compound, space group, case, method, mean atomic volume [Å³/atom], experiment
WMo3N2, C2/m, -, r2SCAN+rVV10, 12, -
Cu2SSe, "P3m1, No. 156", at 10 GPa, PBE, 17, -
Fe3In2, "R-3m, No. 166", -, PET-OMat-S (machine-learned potential), 16, -
Ba2TiSnO6, "Pmm2, No. 25", +0.75% biaxial strain in the (001) plane, MACE-MPA-0 (machine-learned potential), 14, -
KSbSe2, "P2/c, No. 13", -, PET-OMat-S (machine-learned potential), 35, KSbSe2 (P-1): volume 30.48 Å³/atom (diffraction)
Ga4PAs3, "Pmm2, No. 25", -, PBE, 23, -
Y2Sc2InN5, I4/mmm, +1% biaxial strain in the (001) plane, SevenNet-l3i5 (machine-learned potential), 13, -
C54 titanium disilicide, "Fddd, No. 70", +1.2% biaxial strain in the (001) plane, PBEsol, 14, unstrained TiSi2 (Fddd): volume 14.14 Å³/atom (diffraction)
TiSiO4, C2, +2% biaxial strain in the (001) plane, rigid-ion Morse (force field), 21, -
WTiO4, "Cmmm, No. 65", at 6 GPa, optB88-vdW, 11, -
Na2CoGeO4, "Pmn2_1, No. 31", -, SevenNet-l3i5 (machine-learned potential), 14, Na2CoGeO4 (Pc): volume 13.38 Å³/atom (diffraction)
Hf3ZrO8, "P-4m2, No. 115", -, LDA, 11, -
stumpflite (PtSb), -, -1% biaxial strain in the (0001) plane, PBE, 21, unstrained PtSb (P63/mmc): volume 20.10 Å³/atom (diffraction)
BaHfFe2Si2, "P4mm, No. 99", -, SevenNet-0 (machine-learned potential), 20, -
W2Mo2Te5SSe2, "Cm, No. 8", -, rVV10, 24, -
SnSiO4, P21/c, +2% uniaxial strain along [100], rigid-ion Morse (force field), 10, -